First-principles data

| Crystal | Symmetry | System | Theory | Remark | Result | experimental value |
|---|---|---|---|---|---|---|
| Cd2STe | P3m1 | +1.5% biaxial strain in the (0001) plane | DFT (PBEsol) | without LO-TO splitting | highest zone-center phonon frequency 256 cm-1 | - |
| Zr2O3Se | Pmm2, No. 25 | - | HSE06@PBE | - | theoretical smallest direct gap 2.892 eV | - |
| TiO2(B) | C2/m, No. 12 | -3% biaxial strain in the (001) plane | Buckingham (force field) | - | energy relative to the unstrained cell 28.10 meV/atom; mean in-plane stress, positive in tension -13.21 GPa | - |
| MoFeGa | I4mm | - | RPBE | doubtful | formation energy 0.0 eV/atom | - |
| ZrSi5C3Ge3 | P3m1, No. 156 | - | PET-MAD-S 1.6 (machine-learned potential) | - | formation energy 0.1 eV/atom | - |
| VHfCN | R3m | -1.5% biaxial strain in the (0001) plane, other dimensions held | WC | - | density of states within about 0.2 eV of the Fermi level 0.405 states/eV per atom; mean Fermi velocity 4.323 10⁵ m/s; energy relative to the unstrained cell 9.509 meV/atom; mean in-plane stress, positive in tension -10.62 GPa | - |
| ilmenite CdSnO3 | R-3, No. 148 | - | SevenNet-0 (machine-learned potential) | - | energy relative to the Cm structure -116.7 meV/atom | - |
| C11b Cr2Al | - | -1% uniaxial strain along [110] | RPBE | - | volume 13 Å³/atom | - |
| Mg5Se2Te3 | C2/m | - | GW (G₀W₀@PBE) | - | theoretical smallest direct gap 1.692 eV | - |
| Zr3S2Se4 | P-3m1, No. 164 | - | HSE06 hybrid DFT | - | theoretical smallest direct gap 1.591 eV | - |
| Fe6CoPt | P4/mmm, No. 123 | -0.5% biaxial strain in the (001) plane | EAM (force field) | - | energy relative to the unstrained cell 0.386 meV/atom; mean in-plane stress, positive in tension -1.078 GPa | - |
| Ba2FeNbO6 | P4/mmm | -3% biaxial strain in the (001) plane | DFT (PBE) | not the ground state | theoretical band gap 0.0 eV | - |
| Ba2ScNbO6 | P4/mmm, No. 123 | - | DFT-LDA | - | theoretical band gap 0.5 eV | - |
| TiSi5N8 | I-4, No. 82 | - | RPBE | doubtful | hole mass (harmonic mean over directions) 1.661 m_e | - |
| KLaPt2Sb2 | Pmm2, No. 25 | -1% biaxial strain in the (001) plane | vdW-DF-cx | - | density of states within about 0.2 eV of the Fermi level 0.558 states/eV per atom | - |
| Ti2NbW3Al10 | P4mm, No. 99 | +1.5% biaxial strain in the (110) plane | DFT-LDA | - | density of states within about 0.4 eV of the Fermi level 0.516 states/eV per atom; energy relative to the unstrained cell 7.225 meV/atom; mean in-plane stress, positive in tension 5.102 GPa | - |
| orthorhombic SrCuO2 | - | -1% biaxial strain in the (001) plane | DFT (PBE) | - | lattice constant a 3.613 Å; lattice constant b 16.03 Å; lattice constant c 4.015 Å; density 5.230 g/cm³; mean distance to the nearest neighbour 2.032 Å; shortest distance from O to its first shell of neighbours 1.892 Å | SrCuO2 (Cmcm): a = 3.57, b = 16.32, c = 3.91 Å (300 K, on the paper's own axes); unstrained SrCuO2 (Cmcm): density = 5.32 g/cm³ (single crystal, X-ray density) |
| ZnTe | P63mc, No. 186 | - | Stillinger-Weber (force field) | without LO-TO splitting | highest zone-center phonon frequency 280 cm-1 | ZnTe (zinc blende, F-43m): highest zone-centre phonon = 177 cm⁻¹ (single crystal, 300 K, off-resonance Raman) |
| Ga5InN6 | P3m1, No. 156 | -1% biaxial strain in the (0001) plane | r2SCAN meta-GGA | - | strain normal to the (0001) plane 0.509 % | - |
| Ge2ZrSnO6 | R3m, No. 160 | - | DFT (PBEsol) | - | mean electron effective mass 0.73 m_e | - |
| Al3GaSb2As2 | Pmm2, No. 25 | - | DFT (PBEsol) | - | density 4.358 g/cm³; mean distance to the nearest neighbour 2.531 Å; lattice constant a 4.187 Å; lattice constant b 4.188 Å; lattice constant c 11.82 Å; mean distance from the Ga site to its 4 nearest neighbours 2.559 Å | - |
| CuPt-ordered InGaP2 | R3m | - | HSE06@PBE | - | theoretical band gap 1.2 eV | band gap = 1.85 eV (CuPt-ordered, 298 K, ordered alloy, smallest gap observed) |
| MgZnO2 | Ima2, No. 46 | - | vdW-DF-C09 | - | theoretical band gap 1.8 eV | Mg0.5Zn0.5O (alloy): band gap = 4.5 eV (film) |
| Mn2SeTe | P3m1, No. 156 | - | HSEsol | not the ground state | largest spin moment on one atom 4.552 μB | - |